DFT results

Within LDA, Ag₂S in Fm-3m, no. 225 is found to have a volume of 18.4 Å³/atom. Measurements on Ag2S (P21/c) find a volume of 17.97 Å³/atom (diffraction).

Fe₂PdMn in P3m1, no. 156 was studied in PET-OMat-S (machine-learned potential) (remark: not the ground state), where its volume equals 12.4 Å³/atom.

Within r²SCAN, Sn2Mg3As2O2 in I4/mmm is found to have a volume of 17.8 Å³/atom.

GeSiCSn in P3m1, no. 156 was studied in rev-vdW-DF2, where its volume equals 18.6 Å³/atom.

ScGaN2 in P4/mmm (+1% biaxial strain in the (100) plane) was studied in PBE, where its volume equals 10.9 Å³/atom.

Ga₃N₂Sb in P3m1, no. 156 was studied in PBEsol, where its volume equals 16.1 Å³/atom.

Within PBE, ordered Ge₀.₇₅Si₀.₂₅ in C2/m, no. 12 is found to have a volume of 22.9 Å³/atom.

Zn₂HfSnO₆ in R3, no. 146 (-0.5% uniaxial strain along [0001]) was studied in SevenNet-l3i5 (machine-learned potential), where its volume equals 11.8 Å³/atom.

Within PBE, IrIn₆Si₂O₈ in Fm-3m, no. 225 (-1.2% biaxial strain in the (001) plane) is found to have a volume of 15.2 Å³/atom.

RuCoPtSi6 in Imm2 was studied in PBE, where its volume equals 14.5 Å³/atom.

ordered Ta₀.₅Nb₀.₅Se₄ in P422, no. 89 was studied in PBE, where its volume equals 23.2 Å³/atom.

InGaAl2S6 in P-3m1 was studied in SCAN, where its volume equals 19.7 Å³/atom.

Mn3IrN in P-4m2 (-2.4% uniaxial strain along [100]) was studied in PBE, where its volume equals 11.4 Å³/atom. As measured, unstrained Mn3IrN (Pm-3m) has a volume of 11.98 Å³/atom (diffraction).

Within GFN1-xTB (tight binding), Si5GeN8 in Cc (-1.6% uniaxial strain along [100]) is found to have a volume of 11.6 Å³/atom.

TiAlP2 in P-4m2 was studied in SevenNet-l3i5 (machine-learned potential), where its volume equals 21.6 Å³/atom.

Within rVV10, Ge5C7 in P3m1 (at 4 GPa) is found to have a volume of 11.5 Å³/atom.